First-principles data

Al₈Cu₄Ag₃KTe₁₆ (space group No. 82)
functional: HSEsol
volume per atom: 29.1 Å^3/atom

TiGeO3 (space group R-3)
functional: r2SCAN+U+rVV10
volume per atom: 13.8 Å^3/atom

HgMgSeS (space group No. 160)
functional: r²SCAN
volume per atom: 26.0 Å^3/atom

Zn2Sn2As3N (space group C2)
functional: HSEsol
volume per atom: 21.1 Å^3/atom

SnNiLi₂O₄ (space group No. 10)
functional: HSE06
volume per atom: 9.7 Å^3/atom

CdHo₂Ge₂ (space group No. 127)
functional: r²SCAN
volume per atom: 21.8 Å^3/atom

enargite (Cu₃AsS₄)
functional: HSE06
volume per atom: 18.5 Å^3/atom
experiment: volume = 18.37 Å³/atom (diffraction)

Ni₂ScLaSi₂ (space group No. 164)
functional: r²SCAN
volume per atom: 17.5 Å^3/atom

Ga₃RhU₂ (space group No. 8)
functional: r²SCAN
volume per atom: 19.8 Å^3/atom

Ca2LaCd3 (space group Cmmm)
functional: r²SCAN
volume per atom: 28.8 Å^3/atom

ScNiMg₂PO₃ (space group No. 129)
functional: r²SCAN
volume per atom: 13.3 Å^3/atom

PtFe₇ (space group No. 229)
functional: r²SCAN
volume per atom: 12.4 Å^3/atom

TaIr3Al2 (space group P-3m1)
functional: r²SCAN
volume per atom: 14.8 Å^3/atom

Ge₄TeSe₃ (space group No. 31)
functional: r2SCAN+rVV10
volume per atom: 24.2 Å^3/atom

BaLaAgSe3 (space group Cmcm)
functional: r2SCAN+rVV10
volume per atom: 28.6 Å^3/atom

Zr₆Bi₇PrO₂₄ (space group No. 1)
functional: r²SCAN
volume per atom: 14.8 Å^3/atom

TaAlO₄ (space group No. 13)
functional: HSE06
volume per atom: 10.0 Å^3/atom
experiment: TaAlO4 (C2/m): volume = 11.73 Å³/atom (diffraction)

Dy2CuGe4O12 (space group P-1)
functional: r²SCAN
volume per atom: 13.2 Å^3/atom
experiment: volume = 13.24 Å³/atom (diffraction)

Ir₂La₄I (space group No. 166)
functional: r2SCAN+rVV10
volume per atom: 32.8 Å^3/atom

KSnSO₄F (space group No. 2)
functional: PBE0
volume per atom: 17.5 Å^3/atom
experiment: volume = 16.49 Å³/atom (diffraction)

carlfriesite (CaTe₃O₈)
functional: r²SCAN
volume per atom: 13.5 Å^3/atom
experiment: volume = 13.37 Å³/atom (diffraction)

InGa2AlO6 (space group C2/c)
functional: r2SCANh
volume per atom: 10.9 Å^3/atom

Pt₇MnN₁₆ (space group No. 148)
functional: r²SCAN
volume per atom: 9.3 Å^3/atom

IrNi₃₁Mo₁₆ (space group No. 42)
functional: PBEsol
volume per atom: 12.0 Å^3/atom

PtC₈S₄F₁₂ (space group No. 14)
functional: r2SCAN+rVV10
volume per atom: 14.0 Å^3/atom
experiment: volume = 14.85 Å³/atom (150 K, diffraction)

Pb11CdSn4Te16 (space group Cm)
functional: HSEsol
volume per atom: 32.4 Å^3/atom

SrGdBi (space group I4/mmm)
functional: LDA
volume per atom: 32.1 Å^3/atom

Zr6CN5 (space group C2/m)
functional: r²SCAN
volume per atom: 12.2 Å^3/atom

Mn₃Sr₈N₈ (space group No. 12)
functional: r²SCAN
volume per atom: 19.2 Å^3/atom

TiNbB4 (space group P6/mmm)
functional: r²SCAN
volume per atom: 8.9 Å^3/atom

NbBi₂₄Sb₇S₄₈ (space group No. 1), no spin
functional: r2SCAN+rVV10
volume per atom: 25.5 Å^3/atom

Ti₃La₄O₁₂ (space group No. 148)
functional: PBEsol
volume per atom: 12.1 Å^3/atom
experiment: volume = 12.33 Å³/atom (diffraction)